triclinic Zn3(HPO4)(SeO3)2·H2O in No. 2, (21-1)-oriented surface, terminated by O over HO8Se, from the bulk band edges by DFT-HSE06 → ionisation energy 8.44 eV
orthorhombic Al1 Ga1 O4 Zn1 in No. 74, (110)-oriented surface, terminated by half a layer of Zn over 2 O, from the bulk band edges by DFT-HSE06 → ionisation energy 7.57 eV
monoclinic Ba1 Bi2 O4 in No. 12, (001)-oriented surface, terminated by O over BaBi, from the bulk band edges by r²SCAN+rVV10 → ionisation energy 4.89 eV
monoclinic Ca1 Nb2 O21 P6 in No. 12, (11-1)-oriented surface, terminated by half a layer of O over Ca, from the bulk band edges by DFT-r2SCAN → ionisation energy 9.00 eV
SrSnTeO6 in P312, (11-22) surface, ending in O over O, from the bulk band edges by DFT-r2SCAN → ionisation energy 7.67 eV
BaNbO3 in P63/mmc, (10-10) surface, ending in half a plane of Ba2O2 over 2 O, from the bulk band edges by DFT-HSE06 (remark: The ionisation energy lies outside the usual range, so it may be wrong) → ionisation energy 1.95 eV
β-CsSnI3, (001)-oriented surface, terminated by half a layer of SnI2 over CsI, from the bulk band edges by r²SCAN+rVV10 → ionisation energy 4.31 eV; vs experiment: CsSnI3 (Pnma): ionisation energy 5.63 eV (powder, He I UPS after Ar sputtering)
monoclinic Ga2 Mg1 O8 V3 in No. 12, (100)-oriented surface, terminated by Ga over V2O4, from the bulk band edges by DFT-r2SCAN → ionisation energy 4.07 eV
orthorhombic As2 Ba1 Sr1 Zn1 in No. 36, (010)-oriented surface, terminated by Ba over As, from the bulk band edges by r²SCAN+rVV10 → ionisation energy 2.53 eV
rhombohedral F6 Pd1 Zn1 in No. 148, (10-11)-oriented surface, terminated by half a layer of Zn over F, from the bulk band edges by DFT-r2SCAN → ionisation energy 9.88 eV
Ag2In2Se3S in C2, (20-1) surface, ending in Se over In, Se and In, from the bulk band edges by r²SCAN+rVV10 → ionisation energy 5.78 eV
monoclinic Ba2 La1 Nb1 O6 in No. 12, (001)-oriented surface, terminated by half a layer of La over O, from the bulk band edges by DFT-r2SCAN → ionisation energy 3.22 eV
tetragonal B1 Ba2 N3 Sr1 in No. 123, (101)-oriented surface, terminated by half a layer of Sr over Ba, from the bulk band edges by DFT-HSE06 (remark: The ionisation energy lies outside the usual range, so it may be wrong) → ionisation energy 1.47 eV
tetragonal Ba3 N2 O1 Zn1 in No. 123, (001)-oriented surface, terminated by BaO over Ba, from the bulk band edges by DFT-HSE06 (remark: The ionisation energy lies outside the usual range, so it may be wrong) → ionisation energy 2.45 eV
hexagonal Na1 Nb1 S2 in No. 194, (10-10)-oriented surface, terminated by half a layer of NaNb over S, from the bulk band edges by DFT-r2SCAN → ionisation energy 3.08 eV
half-Heusler ZrRhBi, (100)-oriented surface, terminated by half a layer of Rh over ZrBi, from the bulk band edges by DFT-HSE06 → ionisation energy 4.24 eV